Computed values

compound, symmetry, system, theory, remark, result, experiment
Sr2MgTeO6, "C2/m, #12", keeping the Sr2PdTeO6 lattice, LC-ωPBE+SOC, -, calculated band gap 9.19 eV, -
TiAlO3, R-3, on the lattice of TiRuO3, PBEsol+DMFT, -, largest lasting moment of a d shell in the paramagnet 0.908 μB; largest instantaneous moment of a d shell 1.322 μB, -
HfRuFeSi, "Imm2, #44", -, HISS, -, volume 13.5 Å³ per atom, -
Hf3S2Se3Te, "P3m1, #156", -, DFT-LDA, -, density of states within about 0.2 eV of the Fermi level 0.180 states/eV per atom, -
Ga3Al3As4Sb2, "Cm, #8", -, HISS+SOC, -, hole mass (harmonic mean over directions) 0.208 m_e, -
Au2CdSiS3Te, "Cm, #8", -, rev-vdW-DF2, doubtful: it includes the strain energy of another functional's geometry, formation energy -0.27 eV per atom, -
NiCuGe, "Amm2, #38", -, SevenNet-l3i5 (machine-learned potential), -, lowest optical phonon at the zone centre (negative if imaginary) 39.64 cm⁻¹, -
indium orthoniobate (InNbO4), "F-43m, #216", -, r²SCAN+D3(BJ)-ATM, -, volume 29.3 Å³ per atom, InNbO4 (P2/c): volume = 11.96 Å³/atom (diffraction)